DFT results

Formula & Space group & Case & Theory & Remark & Result & expt. \\
\hline
ordered Ta$_{0.5}$Nb$_{0.5}$Se$_{1.25}$Te$_{0.75}$ & P3m1 & - & PBE+D3(BJ) & - & density ρ 8.036 g/cm3; mean nearest-neighbor separation 2.661 Å; unit cell dimension a 3.483 Å; lattice parameter c 26.07 Å; mean Nb-site bond distance (CN = 6) 2.647 Å & - \\
Ta3NbAs3P & C2 & +2.4% biaxial strain in the (001) plane & PBE & - & unit cell dimension a 4.979 Å; lattice constant b 11.93 Å; lattice parameter c 4.813 Å; density ρ 10.35 g/cm3; mean nearest-neighbor separation 2.594 Å; shortest As–neighbor distance in the first coordination shell 2.603 Å & - \\
TlPbCl2Br & Pmma & - & SevenNet-l3i5 (machine-learned potential) & - & ΔE$_{f}$ -1.03 eV/atom & - \\
Sr$_{2}$Mn$_{2}$GeO$_{7}$ & P$\bar{4}$2$_{1}$m & - & PBE+U & - & largest atomic spin magnetic moment 3.860 μ_B & - \\
ordered In$_{0.75}$Ga$_{0.25}$N & P$\bar{4}$3m & - & PBE & doubtful: the gap is so narrow that the bands may be crossed or inverted & calculated minimum direct band gap 0.025 eV & - \\
BaHfV$_{2}$O$_{7}$ & Imma & - & r2SCAN & - & net magnetization 0.18 μ_B/atom & - \\
Cs2SrSiO4 & P-3m1 & - & PW91 & - & ΔE$_{f}$ -1.64 eV/atom & - \\
Au$_{2}$Ag$_{3}$Pd$_{3}$In$_{2}$ & Pm & Pm-ordered, unlike-pair fraction 29% & PET-OMAD-S (machine-learned potential) & - & total energy with respect to the Pm configuration with 67% unlike-atom pairs 8.994 meV/atom & - \\
Mn$_{3}$IrP & P$\bar{4}$m2 & - & PBE & - & density ρ 8.043 g/cm3; mean nearest-neighbor separation 2.337 Å; unit cell dimension a 3.939 Å; lattice parameter c 5.164 Å; mean P-site bond distance (CN = 6) 2.344 Å & - \\
ordered NiGe$_{0.25}$Si$_{0.75}$ & Amm2 & biaxially strained by +1.5% in the (001) plane & PBEsol & - & mean atomic volume 12.0 A^3/atom & - \\
PdNiAu$_{2}$Sn$_{4}$ & P$\bar{3}$m1 & - & PBEsol & - & mean atomic volume 20.0 A^3/atom & - \\
WGeO$_{4}$ & Pnna & biaxially strained by +0.5% in the (010) plane & r2SCAN & - & first-shell W bond distance (max.) 2.104 Å; (010) out-of-plane strain -0.262 % & - \\
MoCoSi & P$\bar{6}$2m & -1.5% axial strain in the [11$\bar{2}$0] direction & PBE & - & DOS within ~0.2 eV of E$_{F}$ 1.149 states/eV per atom; strain energy per atom 2.608 meV/atom; uniaxial tensile stress (negative in compression) -4.145 GPa & - \\
ordered LaGa$_{0.5}$In$_{0.5}$O$_{3}$ & R$\bar{3}$ & - & PBE & doubtful & m$_{h}$* (harmonic average over directions) 1.656 m0 & - \\
RbSn$_{2}$Sb$_{3}$O$_{12}$ & R$\bar{3}$ & - & PBEsol+D3 & - & m$_{h}$* (harmonic average over directions) 5.284 m0 & - \\
W3Se5S & - & sheet & rSCAN & - & calculated band gap E$_{g}$ 1.81 eV & - \\
ThAu2 & P6/mmm & at 4.5 GPa & r2SCAN+SOC & - & mean atomic volume 21.8 A^3/atom & ThAu2 (P6/mmm) at ambient pressure: volume 22.06 Å³/atom (diffraction) \\
Lu2O2S & P-3m1 & - & r2SCAN & - & mean atomic volume 15.5 A^3/atom & - \\
RbMnV$_{2}$O$_{7}$ & P2/c & - & r2SCAN & - & largest atomic spin magnetic moment 3.710 μ_B & - \\
ordered Sc$_{0.375}$In$_{0.25}$Al$_{0.375}$N & Cm & - & SCAN & doubtful: it includes the strain energy of another functional's geometry & ΔE$_{f}$ -1.23 eV/atom & - \\
L10 NiFe & P4/mmm & - & PBEsol & - & elastic tensor component C$_{12}$ 43.45 GPa; elastic tensor component C$_{13}$ 164.3 GPa; elastic tensor component C$_{33}$ 340.9 GPa; elastic tensor component C$_{44}$ 145.8 GPa; largest atomic spin magnetic moment 2.542 μ_B & Fe0.5Ni0.5 (alloy, Fm-3m): ordered moment 2.6 μB (for Fe, neutron diffraction and magnetometry) \\
NaFeSn$_{2}$O$_{6}$ & C2/c & biaxially strained by -0.8% in the (001) plane & r2SCAN & not the ground state & net magnetization 0.50 μ_B/atom & - \\
ordered BaZr$_{0.5}$Hf$_{0.5}$O$_{3}$ & P4/mmm & in the unit cell of Ba$_{2}$ZrTiO$_{6}$ & PBEsol & - & electron effective mass m* 0.46 m0 & - \\
BiSbSTe$_{2}$ & - & nanosheet, +0.5% equibiaxial in-plane strain & TPSS & doubtful: the k-points may have missed a band edge, or a crossing of bands & valence band maximum below the vacuum level 5.32 eV & - \\